When the (10-10) surface of TiCu3 (P63/mmc) (9.2 Å film) is calculated with hybrid DFT (HSE06), the calculated band-gap energy is 0.00 eV.

When a (010) slab of TiAl₅ intermetallic (C2/m) (17.1 Å film) is calculated with DFT-LDA, the calculated band-gap energy is 0.00 eV.

When the (001) surface of SiSn (Pnnm) (10.6 Å film, hydrogen-capped) is calculated with HSEsol, the calculated band-gap energy is 1.71 eV.

When a (112̄0) slab of ZrInSeS (R3m) (7.2 Å film) is calculated with hybrid DFT (HSE06), the calculated band-gap energy is 0.00 eV.

When a sheet of Hf4NbS10 (C2/m) (2 layers) is calculated with rev-vdW-DF2, the calculated band-gap energy is 0.00 eV.

When the (110) surface of TaAu (P4/mmm) (12.2 Å film) is calculated with DFT-LDA, the calculated band-gap energy is 0.00 eV.

When a (100) slab of tantalum diboride (I4₁/amd) (4.8 Å film) is calculated with BEEF-vdW, the calculated band-gap energy is 0.00 eV. Experimentally, bulk TaB2 (phase not stated) has a band gap of 0 eV (metallic, no gap).

We ran HISS+SOC on a (100) slab of ZrAu₃ intermetallic (Pmmn) (12.0 Å film) and found that its calculated band-gap energy is 0.00 eV.

We ran hybrid DFT (HSE06) on the (100) surface of BiMnO3 (Pnma) (11.2 Å film) and found that its calculated band-gap energy is 1.54 eV. Measurements on bulk BiMnO3 (monoclinic distorted perovskite, C2/c) find a band gap of 0.9 eV (powder, soft X-ray emission and absorption).

When niobium cobalt carbide (NbCoC₂) (P4/mmm) is calculated with hybrid DFT (HSE06), the calculated band-gap energy is 0.00 eV.

When a (112̄0) slab of barium arsenide (Ba₃As) (R3̄m) (4.6 Å film) is calculated with DFT (r2SCAN), the calculated band-gap energy is 0.00 eV.

When a (010) slab of potassium calcium tin sulfide (K₂CaSn₂S₄) (C2/m) (6.0 Å film) is calculated with hybrid DFT (HSE06), the calculated band-gap energy is 2.57 eV.

We ran SCAN+rVV10 on RuCo₆Zn intermetallic (P4/mmm) and found that its calculated band-gap energy is 0.00 eV.

When the (010) surface of IrRhAl4 (C2/m) (7.1 Å film) is calculated with hybrid DFT (HSE06), the calculated band-gap energy is 0.00 eV.

We ran hybrid DFT (HSE06) on the (100) surface of Au3SnSb2 (I4/mmm) (8.0 Å film) and found that its calculated band-gap energy is 0.00 eV.

When a free-standing 2D crystal of yttrium gallium iodide (YGaI₄) (C2/m) (1 layer) is calculated with r2SCAN+rVV10, the calculated band-gap energy is 1.66 eV.

When a (112̄0) slab of Ir₂Co₃Ag intermetallic (P3m1) (4.0 Å film) is calculated with hybrid DFT (HSE06), the calculated band-gap energy is 0.00 eV.

We ran DFT (PBEsol) on AuCu3-type YTl₃ (Pm3̄m) and found that its calculated band-gap energy is 0.00 eV. When YTl3 (Pm-3m) is measured, the band gap is 0 eV (L1_2, a metal, no gap).

We ran hybrid DFT (HSE06) on Pt₂PdCu₃ intermetallic (P4/mmm) and found that its calculated band-gap energy is 0.00 eV.

When Nb₁₀CuRh intermetallic (C2/m) is calculated with WC, the calculated band-gap energy is 0.00 eV.

When the (100) surface of Zr4IrGa (I422) (9.9 Å film) is calculated with hybrid DFT (HSE06), the calculated band-gap energy is 0.00 eV.

We ran HSE06+D3 on a free-standing 2D crystal of tetragonal bismuth oxybromide (1 layer) and found that its calculated band-gap energy is 3.43 eV. As measured, bulk BiOBr (P4/nmm) has a band gap of 2.75 eV.

We ran DFT (r2SCAN) on the (010) surface of ZrMnP (Pnma) (5.4 Å film) and found that its calculated band-gap energy is 0.00 eV.

We ran DFT (PBEsol) on a (101) slab of TiCuSn₄ intermetallic (P4/mcc) (6.3 Å film) and found that its calculated band-gap energy is 0.00 eV.

When the (101) surface of Zr5AlPb2 (I4/mcm) (9.9 Å film) is calculated with DFT (r2SCAN), the calculated band-gap energy is 0.00 eV.

We ran hybrid DFT (HSE06) on a (101) slab of barium aluminum silicide (BaAl₂Si₂) (I4/mmm) (4.0 Å film) (remark: doubtful) and found that its calculated band-gap energy is 0.26 eV.

We ran DFT (PBEsol) on copper gold indium antimonide (CuAu₃InSb) (R3m) and found that its calculated band-gap energy is 0.00 eV.

We ran hybrid DFT (HSE06) on the (100) surface of Ag2S3 (Fdd2) (12.0 Å film) and found that its calculated band-gap energy is 1.95 eV.

When Zr₄V₈W₄C₅N₃ (Fmm2) is calculated with hybrid DFT (HSE06), the calculated band-gap energy is 0.00 eV.

We ran PBE0 on In₄Al₂P₃SbAs₂ (R3) and found that its calculated band-gap energy is 1.56 eV.

When vanadium nickel telluride (VNi₂Te₃) (P2₁/m) is calculated with PBEsol+DMFT, the calculated band-gap energy is 0.00 eV.

We ran HISS on a (010) slab of indium mercury telluride (In₄HgTe₃) (P2/c) (8.7 Å film) and found that its calculated band-gap energy is 0.00 eV.